1. Cs3BAsP (Cc): HSE06 V/N 38.8 Å³ per atom
2. Co$_9$Cl (I4/mmm, #139): PBE total magnetic moment per atom 1.51 μB/atom
3. Mg2Ni3Ge (R-3m): r2SCAN formation energy from the elements -0.35 eV per atom
4. Cs$_9$Mn$_2$O$_2$F$_9$ (I4/mmm, #139): a learned potential, on a structure that the potential relaxed and DFT didn't V$_{MLIP}$ (MLIP-relaxed geometry, not DFT-relaxed) 23.29 Å³ per atom, MLIP formation energy (MLIP-relaxed structure, no DFT relaxation) -2.686 eV per atom, ΔE$_{MLIP}$ vs. competing phases (MLIP-relaxed, not DFT-relaxed) 28 meV per atom
5. LiBiF$_6$ (R-3, #148): r2SCAN theoretical density 5.20 g/cc, formation energy with respect to competing phases -108 meV per atom, crystal binding energy relative to isolated atoms 3.50 eV per atom
6. YMgPd2 (Fm-3m): r2SCAN total magnetic moment per atom 0.00 μB/atom
7. CoFeO$_3$ (R3c, #161): r2SCAN V/N 9.2 Å³ per atom
8. TlCuZrSe$_3$ (Cmcm, #63): HSE06 formation energy from the elements -1.03 eV per atom
9. CeBC (Cmcm, #63): r2SCAN V/N 13.6 Å³ per atom
10. KFeO (I4/mmm, #139): r2SCAN maximum local magnetic moment 2.58 Bohr magnetons, magnetic polarization J 0.00 T, energy of the lowest non-ferromagnetic order relative to the ferromagnetic state -59 meV per magnetic atom
11. FePdOCl$_3$ (C2/m, #12): r2SCAN+U+rVV10 theoretical minimum direct energy gap 1.29 eV
12. Ti$_3$VC$_2$N$_2$ (R-3m, #166): r2SCAN formation energy from the elements -1.37 eV per atom
13. Ca$_6$Zr$_5$TiF$_{36}$ (C2/m, #12): PBE0 theoretical density 2.58 g/cc, formation energy with respect to competing phases 1 meV per atom
14. ordered LaAs$_{0.25}$P$_{0.75}$ (R-3m, #166): r2SCANh total magnetic moment per atom 0.00 μB/atom
15. Rb$_2$NaInP$_2$ (Ibam, #72): r2SCAN V/N 29.3 Å³ per atom
16. RuCrBa₂O₆ (R3̄m, no. 166): r2SCAN formation energy from the elements -2.40 eV per atom
17. SnMo$_4$O$_6$ (P4/mbm, #127): r2SCAN theoretical density 7.59 g/cc, formation energy with respect to competing phases 4 meV per atom, crystal binding energy relative to isolated atoms 5.62 eV per atom, Fermi-level density of states 0.28 per eV per atom
18. Sc$_6$ZnAlN$_2$ (Fm-3m, #225): r2SCAN V/N 17.0 Å³ per atom
19. TiNS$_4$ (P-1, #2): r2SCAN+rVV10 theoretical E$_g$ 0.60 eV
20. 1T-ZrSe2 (P-3m1): r2SCAN formation energy from the elements -1.58 eV per atom
21. Cr$_2$F$_5$ (Imma, #74): r2SCAN+U (remark: the magnetic order is undecided) maximum local magnetic moment 3.02 Bohr magnetons, magnetic polarization J 0.00 T, energy of the lowest non-ferromagnetic order relative to the ferromagnetic state -1 meV per magnetic atom [measured: Cr2F5 (C2/c): ordered moment = 2.66 μB (for Cr, 2 K, neutron powder diffraction)]
22. NaCr3O8 (C2/m): PBE V/N 13.9 Å³ per atom
23. Ba$_2$Cu$_2$ThS$_5$ (C2/m, #12): r2SCANh theoretical E$_g$ 1.73 eV [measured: band gap = 1.86 eV (single crystal, single-crystal optical measurement)]
24. ZnNiCr$_4$S$_8$ (F-43m, #216): r2SCAN total magnetic moment per atom 0.71 μB/atom